crystal	symmetry	theory	theoretical widest gap near the Fermi level [eV]	theoretical gap between filled and empty levels [eV]	measured
ordered PbS0.5Se0.5	R-3m	PBEsol0	1.432	1.432	PbS0.5Se0.5 (alloy, Fm-3m): band gap 0.33 eV (300 K)